Q: What does hybrid DFT (HSE06) give for half-Heusler AlLiSi?
A: The calculated min. direct gap is 2.56 eV.

Experimentally, Sr3Ga3TaSi2O14 (P321) has a volume of 13.15 Å³/atom (diffraction).
Q: What does DFT (r2SCAN) give for trigonal STGS (Sr$_{3}$Ga$_{3}$TaSi$_{2}$O$_{14}$) (space group P321, no. 150)?
A: The average volume per atom is 13.2 Å3/atom.

Task: estimate the G0W0 from r²SCAN, with spin-orbit coupling where it matters, averaged at 300 K, over all directions result for LiInS2 (space group Pna21).
Answer: avg. m$_{h}$* at the G0W0 level 1.527 m₀

Task: estimate the Boltzmann equation in r²SCAN+rVV10, with Se's mass set to 127.6 result for trigonal Bi$_{2}$Sr$_{2}$Se$_{5}$ (space group P$\bar{3}$m1, no. 164) (temperature: 300, mass of: Se, mass: 127.6).
Answer: share of κ$_{lat}$ due to interband phonon tunnelling at 300 K (r2SCAN, Boltzmann equation, mass substitution on one element) 9.11 %, relative weight of four-phonon processes in the scattering of heat-conducting phonons at 300 K after changing the mass of one atomic species (r2SCAN Boltzmann transport) 8.0 %, mean free path Λ$_{50}$ at which the normalized cumulative κ$_{lat}$ reaches 0.5 (r²SCAN BTE, one element's mass modified, T = 300 K) 14.8 nm, κ$_{ph}$,a (300 K, r2SCAN BTE, modified mass for one atomic species) 2.20 W m⁻¹ K⁻¹, b-axis lattice thermal conductivity at 300 K (BTE, r2SCAN) with the atomic mass of one element changed 2.20 W m⁻¹ K⁻¹ and c-axis lattice thermal conductivity at 300 K from the Boltzmann transport equation in r2SCAN with the atomic mass of one element altered 0.67 W m⁻¹ K⁻¹

Task: estimate the r²SCAN+rVV10 result for orthorhombic AlCa$_{2}$F$_{7}$ (space group Pnma, no. 62) (remark: without LO-TO splitting).
Answer: highest-frequency Γ mode without LO–TO splitting 688 cm^-1

Task: estimate the DFT (r2SCAN) result for the tetragonal CdZr$_{2}$(109) surface (space group I4/mmm, no. 139).
Answer: γ$_{surf}$ 1.56 J/m2

Task: estimate the DFT (r2SCAN) result for Cr3Te2S2 (space group C2/m).
Answer: ρ$_{calc}$ 5.23 g/cm^3, energy relative to competing phases 14 meV/atom, cohesive energy per atom 3.71 eV per atom and density of states at the Fermi energy 0.31 per eV per atom

Q: What does DFT (r2SCAN) give for the trigonal Dy$_{2}$O$_{2}$CN$_{2}$(01$\bar{1}$1) surface (space group P$\bar{3}$m1, no. 164) (remark: 4f levels left out)?
A: The VBM depth below vacuum is 5.65 eV.